{"compound": "Ag2Ga2STe3", "space_group": "C2", "method": "PBE0", "calculated energy gap [eV]": 1.97}
{"compound": "EuH2", "space_group": "Pnma", "measured": "volume = 14.20 Å³/atom (diffraction)", "method": "GGA-PBEsol", "mean atomic volume [Å³/atom]": 12.4}
{"compound": "orthorhombic strontium tin oxide", "space_group": "Pnma", "system": "(001) face, 5.7 Å thick", "method": "r²SCAN", "E_surf [J m⁻²]": 1.22}
{"compound": "CaP4", "space_group": "P21/c", "system": "(010) face, 10.3 Å thick", "method": "r²SCAN", "E_surf [J m⁻²]": 0.82}
{"compound": "BaCaZn", "system": "(110) film, about 11 Å thick, with Sr for the outermost Ba", "method": "GGA-PBEsol", "nearest-neighbor distance averaged over all atoms [Å]": 3.131, "z_max − z_min of the atomic positions [Å]": 8.524, "separation between a replacement atom and the closest atom in the rest of the thin film [Å]": 3.207}
{"compound": "Ca8As5P", "space_group": "I-4", "method": "SCAN", "density of electronic states g(E) within roughly 0.4 eV on either side of the Fermi level [states/eV per atom]": 0.643}
{"compound": "oxovanadium(V) phosphate (VPO5)", "space_group": "P4/nmm", "system": "ultrathin sheet, thickness of 2 layers", "method": "r²SCAN+D3(BJ)", "calculated min. direct gap [eV]": 2.075}
{"compound": "Hf3Zr6N", "space_group": "Cmc21", "method": "SevenNet-0 (machine-learned potential)", "G_Hill [GPa]": 12.12, "VRH-averaged elastic modulus E [GPa]": 34.55, "Voigt-Reuss-Hill Poisson ratio ν_VRH": 0.426, "polycrystalline P-wave velocity [km s⁻¹]": 3.317, "transverse acoustic velocity vT in polycrystalline form [km s⁻¹]": 1.193, "elastic-constant Debye temperature TD [K]": 145.3}